Simulation summary

DFT-LDA predicts that Ni$_{6}$CoTi (space group P4/mmm, #123) has a volume of 10 Å3/atom.

vdW-DF predicts that TaSiGe2 (space group P-4m2) has a volume of 25 Å3/atom.

r²SCAN gives CSnPb2 (space group Pmn21) a volume of 28 Å3/atom.

MACE-MPA-0 (machine-learned potential) gives Ag$_{4}$Y$_{4}$SeS$_{3}$Te$_{4}$ (space group Pm, #6) a volume of 27 Å3/atom.

GGA-PBEsol predicts that SnCuZr (space group P-6m2, #187) has a volume of 18 Å3/atom.

PET-OMat-S (machine-learned potential) predicts that Sn$_{4}$CuPd$_{2}$ (space group R-3m, #166) has a volume of 21 Å3/atom.

EAM (force field) predicts that Mo$_{6}$WTa$_{5}$ (space group Immm, #71) has a volume of 17 Å3/atom.

vdW-DF3-opt2 gives GeTe (space group P4/m, #83) a volume of 31 Å3/atom. Experimentally, GeTe (Fm-3m) has a volume of 26.81 Å³/atom (diffraction).

r2SCAN+D3(BJ) predicts that PtSSe (space group C2/m, #12) has a volume of 20 Å3/atom.

PET-OMat-S+D3(BJ) (machine-learned potential) predicts that Hg$_{2}$MgSTe$_{2}$ (space group P1, #1) has a volume of 31 Å3/atom.

r2SCAN+rVV10 predicts that CuNiS$_{4}$ (space group C2/c, #15) has a volume of 17 Å3/atom.

r²SCAN gives InAl3AsSb3 (space group Cm) a volume of 29 Å3/atom.

MEAM (force field) predicts that NiCo (space group R-3m, #166) has a volume of 11 Å3/atom.

r²SCAN predicts that Zn$_{11}$CaBa$_{2}$ (space group Immm, #71) has a volume of 22 Å3/atom.

PET-OMat-S (machine-learned potential) gives MnCuPt8Pd6 (space group Cmmm) a volume of 15 Å3/atom.

GGA-PBEsol predicts that FrPbBi (space group Imm2) has a volume of 41 Å3/atom.

r²SCAN predicts that Sc8Pd4AgHgIn2 (space group P2/m) has a volume of 20 Å3/atom.

vdW-DF-cx gives Ag$_{3}$ScP$_{2}$O$_{8}$ (space group C2/m, #12) a volume of 12 Å3/atom.

GGA-PBEsol gives Ga4PBi3 (space group P-43m) a volume of 28 Å3/atom.

GGA-PBEsol predicts that Ni$_{2}$InTiO$_{6}$ (space group R3, #146) has a volume of 10 Å3/atom.

MACE-MPA-0 (machine-learned potential) predicts that Al$_{4}$PtCo$_{2}$Ru (space group R-3m, #166) has a volume of 13 Å3/atom.

r2SCAN+D3(BJ) predicts that MgTe (space group R-3m, #166) has a volume of 33 Å3/atom. As measured, MgTe (P63mc) has a volume of 32.42 Å³/atom (diffraction).

SOGGA predicts that NbTi (space group P4/mmm, #123) has a volume of 17 Å3/atom.

GGA-PBEsol gives Au$_{3}$Mg$_{5}$ (space group I4/mcm, #140) a volume of 19 Å3/atom.